Simulation summary

formula	symmetry	case	method	atomic volume [A^3/atom]	experiment
IrCoSi2	P2_1	uniaxially strained by +2.4% along [001]	PET-OMAD-S (machine-learned potential)	12	-
MoSn4S10	P-3m1	under an applied pressure of 6 GPa	vdW-DF-cx	19	-
rhombohedral graphite (C)	R-3m	-	GFN1-xTB (tight binding)	9	volume 8.74 Å³/atom (diffraction)
ZnCdGaAl3O8	R3m	under biaxial strain of -1.5% in the (0001) plane	r2SCAN	10	-